Computed values

We ran DD-r2SCANH on MgAl2O4 (I-42d) and found that its calculated band-gap energy is 8.06 eV.
When Ca5Ru2N6 (C2/c) is calculated with r2SCAN, the calculated band-gap energy is 0.00 eV.
When B3O3N (Cm, No. 8) is calculated with HSE06, the calculated band-gap energy is 6.92 eV.
We ran HSE06 on Li4CaTeI4 (C2/m, No. 12) and found that its calculated band-gap energy is 4.19 eV.
When CuAlN (I-42d, No. 122) is calculated with HSE06, the calculated band-gap energy is 0.00 eV.
We ran optB86b-vdW on KBiS (R-3m, No. 166) and found that its calculated band-gap energy is 0.00 eV.
When Li8Tl4Bi3Sb (P-3m1, No. 164) is calculated with r2SCAN+rVV10, the calculated band-gap energy is 0.00 eV.
When Hf3O5 (Cc, No. 9) is calculated with r2SCAN, the calculated band-gap energy is 0.00 eV.
When Pb3Os2O8 (P2/m, No. 10) is calculated with HSE06, the calculated band-gap energy is 1.64 eV.
We ran an optimally tuned hybrid with spin-orbit coupling on K6PbMgSc4S12 (P2/m, No. 10) and found that its calculated band-gap energy is 1.90 eV.
When CaSc2O4 (Pnma, No. 62) is calculated with r2SCAN, the calculated band-gap energy is 4.03 eV.
When K5TiVOF12 (Cm) is calculated with HSE06, the calculated band-gap energy is 3.37 eV.
When NbVP2S6 (C2, No. 5) is calculated with r2SCAN, the calculated band-gap energy is 0.98 eV.
When Fe4Ta2O9 (C2, No. 5) is calculated with r2SCAN+U+rVV10, the calculated band-gap energy is 2.40 eV.
When BaZrO3 (I4/mcm, No. 140) is calculated with HSE06, the calculated band-gap energy is 4.70 eV. As measured, BaZrO3 (cubic perovskite, Pm-3m) has a band gap of 4.76 eV (UV-visible transmittance).
When Mg4VO5 (P-3m1, No. 164) is calculated with HSE06, the calculated band-gap energy is 3.11 eV.